DFT (PBEsol) run on wurtz-stannite Ag2ZnSiS4, -1% biaxial strain in the (001) plane finished: computed band gap = 1.3 eV; vs measured: unstrained Ag2ZnSiS4 (Pc): optical gap = 3.28 eV (at an unstated temperature, by diffuse reflectance spectroscopy)
SevenNet-l3i5 (machine-learned potential) run on monoclinic Hf2TiO6 [C2/m] finished: ΔHf = -3.3 eV per atom
HISS+SOC run on TaNbAs4 [Cm], +1.5% uniaxial strain along [001] finished: strain energy per atom = 3.467 meV per atom, applied uniaxial stress (σ > 0 for tension) = 4.138 GPa
HSE12 run on orthorhombic ordered MgAl2.5In0.5 [C222] finished: near-Fermi-level density of states (DOS, window half-width ≈ 0.4 eV) = 0.319 states/eV per atom, Γ-point frequency of the computational cell's topmost phonon branch = 287.6 cm-1, energy of mixing ΔE_mix (reference states: MgIn3 and MgAl3, both in space group I4/mmm) = 37.23 meV per atom